Q: What does GFN1-xTB (tight binding) give for rhombohedral B$_{2}$Al$_{5}$P$_{7}$ [R3m] (at 8 GPa)?
A: The volume is 17.4 Å³/atom.

Q: What does MACE-MPA-0 (machine-learned potential) give for tetragonal cobalt platinum nickel silicide CoPt$_{2}$Ni$_{3}$Si$_{6}$ [P4mm]?
A: The formation energy is -0.46 eV/atom.

Task: estimate the PET-OMat-S (machine-learned potential) result for orthorhombic Sr-Pd-Al compound Sr$_{2}$Pd$_{2}$Al [Fdd2] (ε$_{biax}$ = +2% in the (001) plane).
Answer: volume 25.7 Å³/atom
In the lab, unstrained Sr2Pd2Al (Fdd2) shows a volume of 24.52 Å³/atom (293 K, diffraction).

Q: What does hybrid DFT (HSE06) give for MgGa2HfO6 [R3]?
A: The calculated smallest direct gap is 5.474 eV, the hole mass (harmonic mean over directions) is 2.145 m_e and the median energy of the optical transitions is 11.53 eV.

Q: What does vdW-DF3-opt1 give for monoclinic Sr$_{2}$Ca$_{2}$Mg$_{2}$P$_{2}$BiSb [Cm] (remark: doubtful: it includes the strain energy of another functional's geometry)?
A: The formation energy is -1.04 eV/atom.

Q: What does hybrid DFT (HSE06) give for trigonal tin titanium molybdenum sulfide SnTiMoS$_{6}$ [P3m1]?
A: The density of states within about 0.2 eV of the Fermi level is 0.141 states/eV per atom.

Q: What does DFT (PBEsol) give for AuAg4CuSn4 [Pm] (+0.5% biaxial strain in the (100) plane)?
A: The density of states within about 0.2 eV of the Fermi level is 0.319 states/eV per atom, the energy relative to the unstrained cell is 0.185 meV/atom and the mean in-plane stress, positive in tension is 0.280 GPa.

Q: What does MACE-MPA-0+D3(BJ) (machine-learned potential) give for tetragonal Al$_{4}$As$_{3}$Sb [I-42m]?
A: The shear modulus (Hill average) is 32.25 GPa, the Young's modulus (Hill average) is 85.28 GPa, the highest zone-centre vibration of the computed cell is 352.9 cm⁻¹, the energy relative to the P-4m2 order is 1.368 meV/atom, the Poisson's ratio (Hill average) is 0.322 and the Vickers hardness (empirical estimate) is 4.869 GPa.

Q: What does hybrid DFT (HSE06) give for Cd4MgHgSe4Te2 [Pmm2] (at 3 GPa)?
A: The calculated band gap is 1.26 eV.

Task: estimate the r2SCAN+SOC result for tetragonal Nb-Mo-Cu compound Nb$_{3}$Mo$_{2}$Cu [P4/mmm].
Answer: volume 16.1 Å³/atom

Q: What does optPBE-vdW give for tetragonal Rh-Pd-Zn compound Rh$_{5}$Pd$_{2}$Zn [I4/mmm]?
A: The calculated band gap is 0.00 eV.

Q: What does r2SCAN+D3(BJ) give for triclinic C$_{6}$H$_{17}$BiN$_{2}$O$_{5}$ [P-1]?
A: The formation energy is -0.38 eV/atom.

Q: What does DFT (r2SCAN) give for monoclinic Na$_{2}$LiCa$_{6}$N$_{3}$Se$_{3}$ [C2/m]?
A: The formation energy is -1.30 eV/atom.

Task: estimate the GAM result for Co4Pt5Cu [P4/mmm] (+3% biaxial strain in the (001) plane, other dimensions held).
Answer: density of states within about 0.2 eV of the Fermi level 1.118 states/eV per atom, spin polarisation near the Fermi level -74.33 % and largest spin moment on one atom 2.144 μB

Task: estimate the DFT (r2SCAN) result for tetragonal iron nickel arsenide Fe$_{2}$Ni$_{9}$As [P4/mmm] (at 7.5 GPa).
Answer: density of states within about 0.4 eV of the Fermi level 0.652 states/eV per atom, spin polarisation near the Fermi level -51.09 % and largest spin moment on one atom 3.166 μB

Task: estimate the DFT (r2SCAN) result for GaAl6Sb4As3 [R3m] (+3% biaxial strain in the (0001) plane, other dimensions held).
Answer: energy relative to the unstrained cell 21.18 meV/atom and mean in-plane stress, positive in tension 4.011 GPa

Q: What does DFT (r2SCAN) give for trigonal platinum nickel germanide Pt$_{3}$Ni$_{4}$Ge$_{4}$ [P3m1] (+1.6% strain applied along the [0001] axis)?
A: The volume is 14.3 Å³/atom.

Task: estimate the hybrid DFT (HSE06) result for R-Nb$_{2}$O$_{5}$ [C2/m] (+1.5% (100) biaxial strain, out-of-plane dimension fixed).
Answer: calculated band gap 3.93 eV
When unstrained Nb2O5 (U3O8 type) is measured, the band gap is 3.3 eV.

Task: estimate the DFT (PBEsol) result for rhombohedral gold manganese oxide AuMnO$_{2}$ [R-3m].
Answer: volume 12.1 Å³/atom

Task: estimate the HSE06+D3(BJ) result for C4H11NO2 [P21/c] (at 3 GPa).
Answer: calculated smallest direct gap 7.202 eV and hole mass (harmonic mean over directions) 1.260 m_e

Task: estimate the DFT (PBEsol) result for trigonal CdZn$_{2}$SeTe$_{2}$ [P3m1].
Answer: volume 28.1 Å³/atom

Task: estimate the rev-vdW-DF2 result for orthorhombic P$_{2}$S$_{3}$ [Pnma].
Answer: volume 20.0 Å³/atom

Q: What does PET-OMat-S (machine-learned potential) give for monoclinic zirconium tantalum carbide Zr$_{2}$TaC$_{2}$ [C2/c] (remark: without LO-TO splitting)?
A: The highest zone-center phonon frequency is 636 cm-1.

Task: estimate the rVV10 result for C12O12Ru4S4 [I-43m] (at 3 GPa) (remark: without LO-TO splitting).
Answer: highest zone-center phonon frequency 2077 cm-1